Calculated properties

With PBE, we obtain for ordered Hf0.25Ti0.75N in P4/mmm, No. 123 (ε_biax = -0.5% in the (001) plane) a lattice parameter a of 3.060 Å, a unit-cell edge length c of 8.676 Å, a ρ_calc of 7.729 g cm⁻³, an average nearest-neighbor distance of 2.106 Å, a min. Hf–1NN distance of 2.164 Å and a longest Hf–neighbour distance in the first coordination sphere of 2.212 Å.
Calculations on Sm2Co14Ga3B2 in C2/m, No. 12 with PBE yield a lattice parameter a of 9.653 Å, a unit cell dimension b of 8.632 Å, a unit-cell edge length c of 6.442 Å and a conventional unit cell angle β of 98.80 degrees.
Experimentally, CdS (F-43m) has a = 5.82 Å (zincblende, 300 K) and a density of 4.82 g/cm³ (cubic). Calculations on zinc-blende cadmium monosulfide with PBEsol yield a lattice parameter a of 5.826 Å, a ρ_calc of 4.853 g cm⁻³ and an average nearest-neighbor distance of 2.523 Å.
Calculations on Ba2SnPbO6 in P4/mmm, No. 123 with PBEsol yield a lattice parameter a of 4.201 Å, a unit-cell edge length c of 8.411 Å, a ρ_calc of 7.794 g cm⁻³ and an average nearest-neighbor distance of 2.248 Å.
Calculations on CoNiTi2O6 in R3, No. 146 with PBE+U yield a lattice parameter a of 5.091 Å and a unit-cell edge length c of 13.98 Å.
Calculations on PdCo2NiO4 in P2/m, No. 10 with PBE yield a lattice parameter a of 4.920 Å, a unit cell dimension b of 2.844 Å, a unit-cell edge length c of 6.020 Å, a ρ_calc of 7.108 g cm⁻³, an average nearest-neighbor distance of 1.887 Å and a conventional unit cell angle β of 105.7 degrees.
Calculations on Zr6CN5 in C2/m, No. 12 with PBEsol yield a lattice parameter a of 5.604 Å, a unit cell dimension b of 9.700 Å, a unit-cell edge length c of 5.604 Å, a ρ_calc of 7.275 g cm⁻³, an average nearest-neighbor distance of 2.276 Å and a conventional unit cell angle β of 109.4 degrees.
In experiments on ZnS (sphalerite, F-43m) at ambient pressure, a = 5.406 Å (synthetic) and the density is 4.102 g/cm³ (293 K). With PBE, we obtain for sphalerite (zinc monosulfide) (external pressure of 2 GPa) a lattice parameter a of 5.396 Å, a ρ_calc of 4.119 g cm⁻³, an average nearest-neighbor distance of 2.337 Å, a min. S–1NN distance of 2.337 Å, a longest S–neighbour distance in the first coordination sphere of 2.337 Å and a ΔV/V of -2.654 %.
As measured, AuCd (Pm-3m) has a = 3.323 Å (β1 (B2), stable above 60-80 °C). As measured, AuCd (trigonal, P31m) has a density of 14.02 g/cm³ (298 K, X-ray density, X-ray diffraction). Calculations on B2 AuCd in Pm-3m with r2SCAN yield a lattice parameter a of 3.358 Å, a ρ_calc of 13.57 g cm⁻³, an average nearest-neighbor distance of 2.908 Å, a min. Au–1NN distance of 2.908 Å and a longest Au–neighbour distance in the first coordination sphere of 2.908 Å.
With PBE+U, we obtain for RbVOF4 in Pnma a lattice parameter a of 5.542 Å, a unit cell dimension b of 6.381 Å and a unit-cell edge length c of 13.67 Å.
With PBE, we obtain for Fe8Pt4Sn4Si in I4/m, No. 87 a lattice parameter a of 9.690 Å and a unit-cell edge length c of 5.555 Å.
With PBEsol, we obtain for Ba2La2MnO6 in I4/mmm (-1.5% uniaxial strain along [110]) a lattice parameter a of 3.756 Å, a unit-cell edge length c of 25.52 Å, a ρ_calc of 6.490 g cm⁻³, an average nearest-neighbor distance of 2.262 Å, a min. Mn–1NN distance of 1.878 Å and a longest Mn–neighbour distance in the first coordination sphere of 1.878 Å.
With PBE, we obtain for Hf4CN3 in C2/m (-3% biaxial strain in the (001) plane) a lattice parameter a of 10.38 Å, a unit cell dimension b of 3.131 Å, a unit-cell edge length c of 5.703 Å, a ρ_calc of 13.98 g cm⁻³, an average nearest-neighbor distance of 2.223 Å and a min. C–1NN distance of 2.225 Å.
Calculations on LuGe2 in Cmmm, No. 65 (ε_biax = -2% in the (100) plane) with r2SCAN yield a lattice parameter a of 3.923 Å, a unit cell dimension b of 15.43 Å, a unit-cell edge length c of 3.865 Å, a ρ_calc of 9.094 g cm⁻³, an average nearest-neighbor distance of 2.725 Å and a min. Ge–1NN distance of 2.534 Å.
As measured, TiO2 (Pbcn) has a = 4.531, b = 5.501, c = 4.906 Å (powder, on the paper's own axes). As measured, unstrained TiO2 (srilankite, Pbcn) has a density of 4.37 g/cm³. Calculations on columbite titanium(IV) oxide (-0.5% axial strain in the [001] direction) with PBEsol yield a lattice parameter a of 4.547 Å, a unit cell dimension b of 5.502 Å, a unit-cell edge length c of 4.855 Å, a ρ_calc of 4.368 g cm⁻³, an average nearest-neighbor distance of 1.866 Å and a min. Ti–1NN distance of 1.866 Å.
As measured, TaAl3 (D0_22 type, I4/mmm) at ambient pressure has a = 5.433 Å (larger face-centred cell). As measured, TaAl3 (I4/mmm) at ambient pressure has a density of 7.02 g/cm³ (298 K). Calculations on D022 tantalum trialuminide (external pressure of 8 GPa) with PBEsol yield a lattice parameter a of 3.762 Å, a unit-cell edge length c of 8.346 Å, a ρ_calc of 7.362 g cm⁻³, an average nearest-neighbor distance of 2.660 Å, a min. Ta–1NN distance of 2.660 Å and a longest Ta–neighbour distance in the first coordination sphere of 2.809 Å.
With PBE, we obtain for ordered Zr0.25Ti0.75O2 in P-4m2, No. 115 a lattice parameter a of 3.861 Å, a unit-cell edge length c of 9.993 Å, a ρ_calc of 4.045 g cm⁻³ and an average nearest-neighbor distance of 1.982 Å.
Calculations on ScGe2SbTe5 in P3m1 (-1.5% biaxial strain in the (0001) plane) with rev-vdW-DF2 yield a lattice parameter a of 4.151 Å, a unit-cell edge length c of 17.27 Å, a ρ_calc of 6.121 g cm⁻³, an average nearest-neighbor distance of 2.916 Å, a min. Te–1NN distance of 2.874 Å and a longest Te–neighbour distance in the first coordination sphere of 3.256 Å.
With rev-vdW-DF2, we obtain for ordered WSe0.75Te1.25 in P3m1, No. 156 (ε_biax = +0.8% in the (0001) plane) a lattice parameter a of 3.474 Å, a unit-cell edge length c of 27.32 Å, a ρ_calc of 9.364 g cm⁻³, an average nearest-neighbor distance of 2.652 Å, a min. W–1NN distance of 2.573 Å and a longest W–neighbour distance in the first coordination sphere of 2.736 Å.
In the lab, YFe2 (Fd-3m) shows a = 7.363 Å. With PBE, we obtain for C15 YFe2 in Fd-3m a lattice parameter a of 7.274 Å, a ρ_calc of 6.925 g cm⁻³, an average nearest-neighbor distance of 2.720 Å, a min. Y–1NN distance of 3.016 Å and a longest Y–neighbour distance in the first coordination sphere of 3.150 Å.
With PBE, we obtain for HfTi3Si3Ge in Pm, No. 6 a lattice parameter a of 5.110 Å, a unit cell dimension b of 3.709 Å, a unit-cell edge length c of 6.688 Å, a ρ_calc of 6.275 g cm⁻³, an average nearest-neighbor distance of 2.539 Å and a conventional unit cell angle β of 90.50 degrees.
With PBE, we obtain for ordered InP0.4As0.6 in Imm2, No. 44 (ε_biax = -1% in the (010) plane) a lattice parameter a of 4.268 Å, a unit cell dimension b of 21.71 Å, a unit-cell edge length c of 6.027 Å, a ρ_calc of 5.119 g cm⁻³, an average nearest-neighbor distance of 2.609 Å and a min. In–1NN distance of 2.583 Å.
In the lab, PdSn (Pnma) shows a = 6.13, b = 3.87, c = 6.32 Å (diffraction, on the paper's own axes). Calculations on MnP-type PdSn (ε_biax = -1% in the (100) plane) with r2SCAN yield a lattice parameter a of 6.236 Å, a unit cell dimension b of 3.879 Å, a unit-cell edge length c of 6.410 Å, a ρ_calc of 9.645 g cm⁻³, an average nearest-neighbor distance of 2.669 Å and a min. Pd–1NN distance of 2.669 Å.
With PBE, we obtain for PtCu2 in P-3m1, No. 164 a lattice parameter a of 2.699 Å, a unit-cell edge length c of 6.393 Å, a ρ_calc of 13.27 g cm⁻³, an average nearest-neighbor distance of 2.587 Å, a min. Cu–1NN distance of 2.533 Å and a longest Cu–neighbour distance in the first coordination sphere of 2.699 Å.
With PBE, we obtain for Tl2CrMnCl6 in P4/mmm, No. 123 a lattice parameter a of 5.036 Å, a unit-cell edge length c of 9.962 Å, a ρ_calc of 4.787 g cm⁻³, an average nearest-neighbor distance of 2.692 Å, a min. Tl–1NN distance of 3.489 Å and a longest Tl–neighbour distance in the first coordination sphere of 3.595 Å.
With PBEsol, we obtain for LaLuO3 in Pnma (+2% uniaxial strain along [001]) a lattice parameter a of 5.940 Å, a unit cell dimension b of 8.272 Å, a unit-cell edge length c of 5.899 Å, a ρ_calc of 8.293 g cm⁻³, an average nearest-neighbor distance of 2.237 Å and a min. Lu–1NN distance of 2.201 Å.
With LDA, we obtain for ordered Ga0.2Al0.8As in Imm2, No. 44 (-0.5% axial strain in the [001] direction) a lattice parameter a of 3.998 Å, a unit cell dimension b of 19.97 Å, a unit-cell edge length c of 5.605 Å, a ρ_calc of 4.098 g cm⁻³, an average nearest-neighbor distance of 2.438 Å and a min. Al–1NN distance of 2.441 Å.
Experiment gives Rb2SnCl6 (Fm-3m) a = 10.14 Å (powder X-ray diffraction). Calculations on vacancy-ordered double perovskite rubidium hexachlorostannate(IV) with PBEsol yield a lattice parameter a of 10.10 Å, a ρ_calc of 3.236 g cm⁻³, an average nearest-neighbor distance of 2.696 Å, a min. Cl–1NN distance of 2.445 Å and a longest Cl–neighbour distance in the first coordination sphere of 2.445 Å.
In experiments on unstrained BN (w-BN, P63mc), a = 2.55, c = 4.213 Å (298 K, X-ray structural analysis). In experiments on unstrained BN (wurtzite, P63mc), the density is 3.48 g/cm³ (300 K). Calculations on w-BN in P63mc (-0.8% uniaxial strain along [11-20]) with PBE yield a lattice parameter a of 2.551 Å, a unit-cell edge length c of 4.226 Å, a ρ_calc of 3.476 g cm⁻³, an average nearest-neighbor distance of 1.560 Å, a min. N–1NN distance of 1.560 Å and a longest N–neighbour distance in the first coordination sphere of 1.583 Å.
Calculations on ordered Na0.6Li0.4F in R-3m, No. 166 with PBEsol yield a lattice parameter a of 3.094 Å, a unit-cell edge length c of 38.37 Å, a ρ_calc of 2.786 g cm⁻³, an average nearest-neighbor distance of 2.168 Å, a min. Li–1NN distance of 2.105 Å and a longest Li–neighbour distance in the first coordination sphere of 2.105 Å.
With PBEsol, we obtain for PdNiSi in P-62m (+4.5% uniaxial strain along [0001]) a lattice parameter a of 5.981 Å, a unit-cell edge length c of 3.600 Å, a ρ_calc of 8.630 g cm⁻³, an average nearest-neighbor distance of 2.335 Å, a min. Pd–1NN distance of 2.419 Å and a longest Pd–neighbour distance in the first coordination sphere of 2.777 Å.
Calculations on InGa2N3 in P3m1, No. 156 (+2.4% axial strain in the [1-100] direction) with PBEsol yield a lattice parameter a of 3.343 Å, a unit-cell edge length c of 8.098 Å, a ρ_calc of 6.383 g cm⁻³, an average nearest-neighbor distance of 1.970 Å, a min. N–1NN distance of 1.919 Å and a longest N–neighbour distance in the first coordination sphere of 2.167 Å.